DFT results

Ba₂ZrTiO₆ (P4/mmm), +1% uniaxial strain along [110] by DFT (LDA) => volume 13.4 Å³/atom
CsBC₇ (Amm2) by DFT-PBEsol => volume 14.6 Å³/atom
CsCl-type TlBr by MACE-MPA-0 (machine-learned potential) => volume 34.1 Å³/atom; vs experimental value: volume 31.52 Å³/atom (diffraction)
CdHgSSe (Pmm2) by MACE-MPA-0 (machine-learned potential) => volume 28.6 Å³/atom
GeScSbTe₄ (I-4m2), +1.5% uniaxial strain along [001] by DFT-PBE => volume 31.6 Å³/atom
cinnabar-type HgTe by rev-vdW-DF2 => volume 32.2 Å³/atom; vs experimental value: HgTe (F-43m): volume 33.70 Å³/atom (diffraction)
Nb3Ir (Pm-3n), +2.4% biaxial strain in the (001) plane by DFT (r2SCAN) => volume 17.6 Å³/atom; vs experimental value: unstrained Nb3Ir (Pm-3n): volume 16.89 Å³/atom (diffraction)
TaMoCo4 (F-43m) by DFT (r2SCAN) => volume 12.1 Å³/atom
MgZnO₂ (P3m1) by AM05 => volume 12.0 Å³/atom
SiIn (I-4m2) by DFT-PBEsol => volume 20.9 Å³/atom
TiWAl (P-6m2), at 5 GPa by RPBE => volume 15.8 Å³/atom
In₂Au₂SbAs₂P (Pmm2) by DFT-PBE => volume 27.2 Å³/atom
MgCuZn₄O₆ (P3m1) by CHGNet 0.3.0 (machine-learned potential) => volume 12.3 Å³/atom
TiMo₃Se₄Te₄ (P3m1), +1% biaxial strain in the (0001) plane by PBE+D3(BJ) => volume 22.4 Å³/atom
CrTaTe₄ (P2/m) by DFT (LDA) => volume 24.9 Å³/atom
Cs₂PbSnI₆ (P4/m), at 2 GPa by DFT (LDA) => volume 40.7 Å³/atom
Mo₄Mn₂B (Fd-3m) by DFT-PBE => volume 13.4 Å³/atom
InSn (Pm-3m) by revTPSS => volume 26.0 Å³/atom
Ga2BAs3 (P3m1) by DFT-PBE => volume 20.6 Å³/atom
Ba₂HfO₄ (I4/mmm) by SCAN => volume 16.6 Å³/atom
NbW₃S₈ (Pmm2), +0.5% biaxial strain in the (010) plane by GFN1-xTB (tight binding) => volume 17.0 Å³/atom
CdSb (Pbca) by PET-OMat-S (machine-learned potential) => volume 30.2 Å³/atom; vs experimental value: volume 28.46 Å³/atom (diffraction)
PbTi₂SnO₆ (P4/mmm), at 1.5 GPa by DFT-PBEsol => volume 11.9 Å³/atom
BiTiO₃ (R-3c) by MACE-MPA-0 (machine-learned potential) => volume 12.5 Å³/atom